First-principles data

1. K2TeOF4 [Cmcm, #63]: r2SCAN+rVV10 magnetic moment 0.0 μB per atom
2. Ba2Ga3Sn [P3m1, #156]: r2SCAN shear modulus 31 GPa, Young's modulus 74 GPa
3. GeSi2S6 [C2/c, #15]: AMSET without the carriers' screening of phonons (r2SCAN's bands fitted to HSE06's, with spin-orbit coupling) share of polar phonons in the pure crystal's scattering of holes at 600 K 97 %, ratio of the best axis's peak power factor with holes at 600 K by AMSET to the worst axis's at that doping 8.6, peak power factor with holes at 600 K by AMSET along the best axis 5.2 μW/(cm K²), conductivity with 10¹⁹ holes per cm³ at 600 K by AMSET 5 S/cm, mobility with 10¹⁹ holes per cm³ at 600 K by AMSET 3 cm²/(V s)
4. TaCoB2 [Pnma, #62]: r2SCAN formation energy -0.6 eV per atom
5. LaPd5(11-22) surface [P6/mmm, #191]: r2SCAN surface energy 1.5 J/m²
6. SrSi6N8 [Imm2, #44]: an optimally tuned hybrid (PBE-based, with a spin-orbit correction) calculated excess of the least direct gap over the band gap, by the optimally tuned hybrid 0.42 eV
7. Mg2CdZnSe4 [I-42m]: r2SCAN+rVV10 lattice thermal conductivity along a at 300 K by the Boltzmann equation in r2SCAN 7.61 W/(m K), lattice thermal conductivity along b at 300 K by the Boltzmann equation in r2SCAN 7.61 W/(m K), lattice thermal conductivity along c at 300 K by the Boltzmann equation in r2SCAN 6.27 W/(m K), free path beyond which half of the heat is carried at 300 K by the Boltzmann equation in r2SCAN 115.4 nm, mean lattice thermal conductivity with one isotope of each element at 300 K by the Boltzmann equation in r2SCAN 7.42 W/(m K), share of the heat-carrying phonons' scattering that is by four-phonon collisions at 300 K by the Boltzmann equation in r2SCAN 17.0 %
8. NdIrGe [Pnma], (101) surface: r2SCAN surface energy 0.9 J/m²
9. NaV3O7 [Pmmn, #59]: r2SCAN+U density 3.46 g/cm³, energy above competing phases 36 meV/atom
10. γ-Na2BeF4 [Pnma, #62]: r2SCAN+rVV10 formation energy -3.3 eV per atom
11. HfTi2C3 [Immm]: r2SCAN formation energy -1.0 eV per atom
12. RhTe6I3 [R-3c, #167]: Boltzmann equation in r2SCAN+rVV10 (remark: relaxed again to a volume 9% larger than its try's) share of the lattice thermal conductivity that is tunnelling between modes at 300 K by the Boltzmann equation in r2SCAN 12.00 %, ratio of the best direction's lattice thermal conductivity to the worst's at 300 K by the Boltzmann equation in r2SCAN 3.91, lattice thermal conductivity in its worst direction at 300 K by the Boltzmann equation in r2SCAN 0.46 W/(m K), mean width of the phonons, as a share of their frequency, at 300 K by the Boltzmann equation in r2SCAN 2.30 %, mean lattice thermal conductivity at 300 K by the Boltzmann equation in r2SCAN 0.90 W/(m K)
13. Rb2PdO2 [Immm, #71]: r2SCAN bulk modulus 60 GPa
14. Zr6CN5 [C2/m, #12]: r2SCAN calculated band gap 0.0 eV
15. SrLu2O4 [Cmcm]: r2SCAN volume 14 Å³ per atom
16. Ag2Ga2Te3Se [C2]: Boltzmann equation in r2SCAN+rVV10 share of the lattice thermal conductivity that is tunnelling between modes at 300 K by the Boltzmann equation in r2SCAN 8.81 %, ratio of the best direction's lattice thermal conductivity to the worst's at 300 K by the Boltzmann equation in r2SCAN 1.15, lattice thermal conductivity in its worst direction at 300 K by the Boltzmann equation in r2SCAN 0.96 W/(m K), mean width of the phonons, as a share of their frequency, at 300 K by the Boltzmann equation in r2SCAN 4.05 %, mean lattice thermal conductivity in r2SCAN with dispersion forces at 300 K 1.05 W/(m K)
17. CsNaHfTe3 [Cmcm, #63]: r2SCAN magnetic moment 0.0 μB per atom
18. Pd3S [Cmcm, #63]: r2SCAN+rVV10 density 9.41 g/cm³, energy above competing phases 1 meV/atom, cohesive energy 4.36 eV/atom, states at Fermi level 0.25 per eV per atom; vs observed: Pd3S (Ama2): density 9.58 g/cm³ (single crystal)
19. V6MoMn [P4/mmm, #123]: r2SCAN volume 13 Å³ per atom
20. Ba2PtIn3 [Cm]: phonons alone in PBEsol, at 300 K mean free path of electrons at 300 K 7.3 nm
21. Ti2Ga3Al [I-4m2, #119], spin-orbit: if heavy: r2SCAN logarithmic mean energy of the phonons that couple 22.8 meV, product of λ and the phonons' mean square energy in r2SCAN, with any correction for spin-orbit coupling 123 meV²
22. YCuTe2 [P2/m, #10]: r2SCAN+rVV10 lattice thermal conductivity along a at 300 K by the Boltzmann equation in r2SCAN 1.43 W/(m K), lattice thermal conductivity along b at 300 K by the Boltzmann equation in r2SCAN 2.86 W/(m K), lattice thermal conductivity along c at 300 K by the Boltzmann equation in r2SCAN 2.00 W/(m K), free path beyond which half of the heat is carried at 300 K by the Boltzmann equation in r2SCAN 37.2 nm, mean lattice thermal conductivity with one isotope of each element at 300 K by the Boltzmann equation in r2SCAN 2.11 W/(m K), share of the heat-carrying phonons' scattering that is by four-phonon collisions at 300 K by the Boltzmann equation in r2SCAN 21.5 %
23. Ba2CaWO6 [I4/m]: r2SCAN formation energy -3.1 eV per atom
24. Ni3PtGa4 [R3, #146]: r2SCAN formation energy -0.5 eV per atom
25. InHf4N3 [P-6m2, #187]: r2SCAN shear modulus 131 GPa, Young's modulus 321 GPa
26. CrFeP [Pnma, #62]: r2SCAN largest atomic moment 2.64 μB, magnetisation 0.00 T, lead of parallel spins over the best other order -295 meV per magnetic atom
27. MgZn2Se3 [Cmc21]: r2SCAN formation energy -1.0 eV per atom
28. RbNbO(P2O7) [P21/c]: HSE06 calculated band gap 5.1 eV
29. FeGa [P4/mmm]: r2SCAN+DMFT at 600 K with a fixed double counting daylight transmittance of a metal's 10 nm film by DMFT 29 %, paramagnet's gap in DMFT's optics 0.0 eV, weight of the conductivity under 0.5 eV by DMFT, as a share of the bands' 59 %, absorption coefficient at 5000 nm by DMFT 30.8 per μm, reflectance at 5000 nm by DMFT 86 %, solar absorptance of a flat surface by DMFT 47.6 %
30. AgV2O6 [P-1, #2]: r2SCAN largest atomic moment 0.37 μB, magnetisation 0.00 T, lead of parallel spins over the best other order -48 meV per magnetic atom
31. scheelite-type HfSiO4 [I41/a, #88]: r2SCAN formation energy -3.4 eV per atom; vs observed: HfSiO4 (I41/amd): formation enthalpy -2050 kJ/mol, or -3.542 eV/atom (powder, 298 K, drop solution calorimetry)
32. AgCu6VMo5O24 [P1, #1]: r2SCAN+U (remark: the magnetic order is undecided) largest atomic moment 0.70 μB, magnetisation 0.00 T, lead of parallel spins over the best other order -2 meV per magnetic atom